{"formula": "monoclinic La₄AlSbSe₂", "sg": "#10", "xc": "HSE06", "volume [Å³ per atom]": 31}
{"formula": "cubic TaIr₇", "sg": "#225", "xc": "PBEsol", "volume [Å³ per atom]": 14}
{"formula": "rhombohedral NaLu₂NbO₆", "sg": "#146", "case": "ordering with R3 symmetry, 75% of pairs unlike", "xc": "HSE06", "volume [Å³ per atom]": 13}
{"formula": "Ba3As2P", "sg": "P-62m", "xc": "r²SCAN", "volume [Å³ per atom]": 35}
{"formula": "hexagonal Nb₃Cr", "sg": "#194", "xc": "SevenNet-l3i5 (machine-learned potential)", "volume [Å³ per atom]": 17}
{"formula": "BaPtIrGe2", "sg": "I-4m2", "xc": "MS0", "volume [Å³ per atom]": 21}
{"formula": "tetragonal Hg₃S₂Se", "sg": "#115", "xc": "PBEsol", "volume [Å³ per atom]": 27}
{"formula": "rhombohedral V₂Mn₃CoPb₂", "sg": "#160", "xc": "PBEsol", "volume [Å³ per atom]": 14}
{"formula": "monoclinic KNaMnCl₆", "sg": "#5", "case": "parallel magnetic moments", "xc": "PBEsol+U", "volume [Å³ per atom]": 28}
{"formula": "orthorhombic Ti₂MoCoIr₂Si₃", "sg": "#38", "xc": "PBEsol", "volume [Å³ per atom]": 14}
{"formula": "trigonal NbMoInC", "sg": "#164", "xc": "r²SCAN+SOC", "volume [Å³ per atom]": 15}
{"formula": "rhombohedral Al₇PBi₂Sb₄", "sg": "#160", "xc": "PET-OMAD-S (machine-learned potential)", "volume [Å³ per atom]": 28}
{"formula": "tetragonal Au₄Sn₃Sb", "sg": "#139", "xc": "PET-OMat-S (machine-learned potential)", "volume [Å³ per atom]": 24}
{"formula": "tetragonal Ti₄RuFe₃", "sg": "#139", "case": "-1.5% equibiaxial strain in (001)", "xc": "SevenNet-l3i5 (machine-learned potential)", "volume [Å³ per atom]": 13}
{"formula": "monteponite (cadmium oxide)", "case": "+1% equibiaxial strain in (110)", "lab value": "unstrained CdO (Fm-3m): volume = 12.94 Å³/atom (diffraction)", "xc": "HSE06", "volume [Å³ per atom]": 13}
{"formula": "tetragonal Al₂GeO₂", "sg": "#139", "xc": "PBEsol", "volume [Å³ per atom]": 13}
{"formula": "tetragonal Nb₂MoGe₂", "sg": "#127", "xc": "HSEsol", "volume [Å³ per atom]": 16}
{"formula": "trigonal Mg₃Zn₃S₄Se₂", "sg": "#156", "case": "+2% [1-100] uniaxial strain", "xc": "r²SCAN", "volume [Å³ per atom]": 22}
{"formula": "triclinic SnAu₂H₈", "sg": "#2", "case": "+0.8% [100] uniaxial strain", "xc": "r²SCAN+D3(BJ)", "volume [Å³ per atom]": 11}
{"formula": "monoclinic tin(IV) fluoride (SnF₄)", "sg": "#15", "case": "at p = 2 GPa", "lab value": "SnF4 (I4/mmm) at ambient pressure: volume = 13.01 Å³/atom (diffraction)", "xc": "rVV10", "volume [Å³ per atom]": 11}
{"formula": "Rb2SnPbAsBi", "sg": "Cm", "xc": "PBEsol", "volume [Å³ per atom]": 37}
{"formula": "triclinic C₈H₁₀N₂O₆", "sg": "#1", "case": "-1.2% [100] uniaxial strain", "lab value": "unstrained C8H10N2O6 (P1): volume = 9.63 Å³/atom (293 K, diffraction)", "xc": "rVV10", "volume [Å³ per atom]": 9}
{"formula": "hexagonal ZrMn₆AlIn₃Sn₂", "sg": "#187", "case": "spin-restricted", "xc": "PBEsol", "volume [Å³ per atom]": 16}
{"formula": "tetragonal Ni₉AlSn₂", "sg": "#123", "xc": "PBEsol", "volume [Å³ per atom]": 12}
{"formula": "YPt2Pb", "sg": "P63/mmc", "xc": "PBEsol", "volume [Å³ per atom]": 20}
{"formula": "orthorhombic TiNb₂Mo₉", "sg": "#71", "xc": "r²SCAN", "volume [Å³ per atom]": 16}
{"formula": "trigonal Si₆C₅Sn", "sg": "#156", "case": "at p = 1 GPa", "xc": "r²SCAN+rVV10", "volume [Å³ per atom]": 13}
{"formula": "monoclinic ZrMoSn₂S₈", "sg": "#12", "case": "-2.4% [100] uniaxial strain", "xc": "r²SCAN", "volume [Å³ per atom]": 23}
{"formula": "orthorhombic Ba₄Sr₆PdRh", "sg": "#47", "xc": "MACE-MPA-0 (machine-learned potential)", "volume [Å³ per atom]": 49}
{"formula": "Sc4SbTe3", "sg": "Pmmm", "xc": "PBEsol", "volume [Å³ per atom]": 25}
{"formula": "tetragonal SrMnSb₂", "sg": "#129", "case": "+0.75% equibiaxial strain in (001)", "xc": "PET-OMat-S (machine-learned potential)", "volume [Å³ per atom]": 28}
{"formula": "tetragonal La₅Ag₄Cd", "sg": "#123", "case": "+1% equibiaxial strain in (001)", "xc": "PBEsol", "volume [Å³ per atom]": 27}